First-principles data

* trigonal AsI3 in No. 162, 2D sheet, 1L nanosheet: HSE06+D3(BJ) (remark: doubtful: the k-points may have missed a band edge, or a crossing of bands) theoretical band gap 3.0 eV [expt.: bulk AsI3 (R-3): band gap 2.54 eV (single crystal, linear extrapolation to 0 K)]
* (0 0 1)-oriented orthorhombic TiO2 surface in No. 62, slab thickness = 4.5 Å: LDA theoretical band gap 1.9 eV [expt.: bulk TiO2 (phase not stated): band gap 3.0 eV (bulk)]
* (1 1 0)-oriented cristobalite-like GeSe2 surface in No. 122, slab thickness = 10.2 Å: PBE theoretical band gap 1.4 eV [expt.: bulk GeSe2 (amorphous): optical gap 2.18 eV (298 K, Tauc gap)]
* In3Ga3Al2N8 in Pm: HSE06@PBE theoretical band gap 2.0 eV
* t-BaSnF4, 2D sheet, 1L nanosheet: rev-vdW-DF2 theoretical band gap 4.0 eV
* trigonal K2Sb2HfS6 in No. 147: PBEsol theoretical band gap 1.8 eV
* (11-20)-oriented rhombohedral In2PAs surface in No. 166, slab thickness = 7.8 Å: PBEsol theoretical band gap 0.0 eV
* GaAlAs2 in P3m1, (11-20) surface, 10.0 Å film: r²SCAN theoretical band gap 1.6 eV
* ZnAl2O4 spinel: HSE06+D3(BJ) theoretical band gap 5.9 eV
* tetragonal TaTe4 in No. 124: HSEsol theoretical band gap 0.0 eV [expt.: band gap 0 eV (metallic, no gap)]
* (0 0 1)-oriented monoclinic ZnWO4 surface, slab thickness = 10.0 Å: PBE theoretical band gap 3.2 eV
* rhombohedral Mg2Pt3O8 in No. 166: HSE06@PBE theoretical band gap 3.4 eV
* (11-20)-oriented hexagonal Mg2Cl3Br surface in No. 187, slab thickness = 6.5 Å: HSE03 theoretical band gap 4.1 eV
* 1T-HfS2 in P-3m1, sheet, 1 layer: PBE theoretical band gap 1.3 eV [expt.: HfS2 (P-3m1): band gap 1.96 eV (n-type)]
* Bi3SbTe6 in Cm, sheet, 3 layers: PBEsol+D3 theoretical band gap 0.5 eV
* tolbachite (CuCl2), 2D sheet, 1L nanosheet: PBE0 theoretical band gap 3.3 eV
* CsI, thin (110)-oriented layer, t ≈ 11 Å, outermost Cs atoms replaced with Rb: AM05 theoretical band gap 3.7 eV
* GaAl5As2P4 in Pm: r²SCAN theoretical band gap 1.8 eV
* rhombohedral Sb2Se3 in No. 166, 2D sheet, N = 2 layers: optB88-vdW theoretical band gap 0.3 eV [expt.: bulk Sb2Se3 (orthorhombic, Pnma): band gap 1.2 eV]
* TiCo in Pm-3m: r²SCAN (remark: not the ground state) theoretical band gap 0.0 eV [expt.: band gap 0 eV (a metal, no gap)]
* (11-20)-oriented WZ GaAs surface, slab thickness = 6.0 Å: HSE06@PBE theoretical band gap 1.4 eV [expt.: bulk GaAs (zincblende, F-43m): band gap 1.43 eV]
* orthorhombic MgCd3O4 in No. 36: HSE06@PBE theoretical band gap 1.7 eV
* SnGeSiN4, thin (100)-oriented layer, roughly 14 angstroms thick, using the ordered phase's crystallographic axes, outermost tin atoms replaced by zirconium: PBE theoretical band gap 0.0 eV
* trigonal Te in P3121, (0001) surface, 6.0 Å film: PBEsol+D3 theoretical band gap 0.5 eV [expt.: Te (P3121): band gap 0.34 eV (at 10 K, by optical absorption, on a single crystal)]
* (0001)-oriented trigonal SnO2 surface in No. 152, slab thickness = 8.3 Å: LDA theoretical band gap 1.9 eV [expt.: bulk SnO2 (rutile, P42/mnm): band gap 3.7 eV]
* (11-20)-oriented trigonal SrAl2Si2 surface in No. 164, slab thickness = 6.3 Å: PBE+D3 theoretical band gap 0.0 eV
* rhombohedral TaS2 in No. 166, 2D sheet, N = 3 layers: MS2 theoretical band gap 0.0 eV
* Ge4H, 2D sheet: PBEsol theoretical band gap 0.1 eV
* Mg2GeSiN4 in P21: HSE06@PBE theoretical band gap 4.7 eV
* monoclinic Cd5HgS3Te2Se in No. 6: PBE (remark: doubtful: the gap is so narrow that the bands may be crossed or inverted) theoretical band gap 0.1 eV
* (1 1 0)-oriented tetragonal Pb2MgSeTe2 surface in No. 107, slab thickness = 6.3 Å: HSE06@PBE theoretical band gap 1.1 eV
* KF in Fm-3m, (110) surface, 5.6 Å film: PBE+D3(BJ) theoretical band gap 4.4 eV [expt.: bulk KF (Fm-3m): band gap 10.8 eV]